Simulation summary

the Pd-Ag-Cu-Sn compound PdAg2Cu3Sn2 [Pm] (-1.6% uniaxial strain along [100]) was studied in PET-MAD-S 1.6 (machine-learned potential), where its V/N equals 15.9 Å³/atom. nickeline (nickel arsenide) (at 5 GPa) was studied in DFT (LDA), where its V/N equals 13.1 Å³/atom. As measured, NiAs (P63/mmc) at ambient pressure has a volume of 14.07 Å³/atom (diffraction). the La-Ag-Al-Sn compound La4AgAlSn2 [C2/m] was studied in DFT (PBEsol), where its V/N equals 27.0 Å³/atom. Within MACE-MPA-0 (machine-learned potential), Ga2AlN2As [P3m1] is found to have a V/N of 14.4 Å³/atom. Within MEAM (force field), FeAl [Pm-3m] (-1% biaxial strain in the (001) plane) is found to have a V/N of 12.4 Å³/atom. Measurements on unstrained FeAl (Pm-3m) find a volume of 12.32 Å³/atom (diffraction). the cobalt platinum nickel silicide CoPt2NiSi4 [Pm] was studied in DFT (r2SCAN), where its V/N equals 13.4 Å³/atom. Within GFN1-xTB (tight binding), InB7N8 [Amm2] (at 2 GPa) is found to have a V/N of 10.1 Å³/atom. the rubidium zinc arsenide RbZn4As3 [P4/mmm] (-0.75% biaxial strain in the (001) plane) was studied in DFT (PBE), where its V/N equals 23.1 Å³/atom. Experiment gives unstrained RbZn4As3 (P4/mmm) a volume of 22.52 Å³/atom (200 K, diffraction). CoNi3Sn4 [R3] was studied in BLYP, where its V/N equals 17.8 Å³/atom. HfZrCN [R3m] was studied in PET-OMat-S (machine-learned potential), where its V/N equals 12.4 Å³/atom. the Ni-Cu-Sn compound Ni3Cu3Sn2 [Pmm2] (-1% uniaxial strain along [001]) was studied in MACE-MPA-0 (machine-learned potential), where its V/N equals 13.6 Å³/atom. Within optB88-vdW, the tin silicide SnSi3 [P2_1/m] is found to have a V/N of 24.2 Å³/atom. rocksalt lead sulphide was studied in DFT (LDA), where its V/N equals 25.0 Å³/atom. Experimentally, it has a volume of 25.98 Å³/atom (200 K, diffraction). the potassium lanthanum titanium oxide KLaTiO4 [P4/nmm] was studied in MACE-MPA-0 (machine-learned potential), where its V/N equals 14.6 Å³/atom. When it is measured, the volume is 14.20 Å³/atom (298 K, diffraction). LaScO3 (lanthanum scandate) [P3m1] was studied in AM05, where its V/N equals 13.7 Å³/atom. Experiment gives LaScO3 (Pnma) a volume of 13.31 Å³/atom (diffraction). WMoCo6 [P-6m2] (-1% biaxial strain in the (0001) plane) was studied in PET-OMat-S (machine-learned potential), where its V/N equals 11.3 Å³/atom. B3 zinc(II) oxide was studied in DFT (PBEsol), where its V/N equals 11.8 Å³/atom. When ZnO (P63mc) is measured, the volume is 11.80 Å³/atom (diffraction). Within PBE+U, CdCaF4 [Cmmm] is found to have a V/N of 16.3 Å³/atom. Within DFT (LDA), GaSb (gallium antimonide) [Immm] is found to have a V/N of 22.1 Å³/atom. the Ti-Nb-Ru compound TiNbRu2 [P4/mmm] was studied in PET-OMat-S (machine-learned potential), where its V/N equals 15.3 Å³/atom. the erbium manganese silicide ErMnSi2 [Immm] was studied in DFT (PBE), where its V/N equals 15.9 Å³/atom. Within DFT (PBE), MgV2O6 [C2/m] is found to have a V/N of 13.7 Å³/atom. In experiments on it, the volume is 11.28 Å³/atom (diffraction). rhombohedral Al4C3 [R-3m] (+1.2% uniaxial strain along [1-100]) was studied in DFT (PBE), where its V/N equals 11.7 Å³/atom. In experiments on unstrained Al4C3 (R-3m), the volume is 11.42 Å³/atom (diffraction). Within DFT (PBEsol), the Be-In compound Be3In [P-6m2] is found to have a V/N of 13.2 Å³/atom. Within DFT (PBEsol), the indium gallium aluminum nitride InGa3Al2N6 [P3m1] (+1% biaxial strain in the (11-20) plane) is found to have a V/N of 11.9 Å³/atom. Within DFT (PBE), the chromium iron oxide CrFe3O6 [R3] is found to have a V/N of 10.1 Å³/atom. SiO2 (silicon dioxide) [Ima2] was studied in PET-MAD-S 1.6 (machine-learned potential), where its V/N equals 17.8 Å³/atom. When SiO2 (P3121) is measured, the volume is 12.62 Å³/atom (diffraction). Pb2ZrSnO6 [Pmm2] was studied in DFT (r2SCAN), where its V/N equals 14.2 Å³/atom. Within DFT (PBEsol), wurtzite magnesium telluride [P6_3mc] (+3% uniaxial strain along [1-100]) is found to have a V/N of 33.7 Å³/atom. As measured, unstrained MgTe (P63mc) has a volume of 33.00 Å³/atom (diffraction). Within DFT (PBEsol), the scandium copper selenide ScCu3Se3 [R-3] (at 5 GPa) is found to have a V/N of 16.8 Å³/atom. SnSb (tin antimonide) [P6/mmm] was studied in r2SCAN+rVV10, where its V/N equals 27.7 Å³/atom. Experimentally, SnSb (Fm-3m) has a volume of 28.79 Å³/atom (diffraction). the Co-Ni-Al compound CoNiAl2 [Cmcm] (-1% biaxial strain in the (001) plane) was studied in MACE-MPA-0 (machine-learned potential), where its V/N equals 11.7 Å³/atom.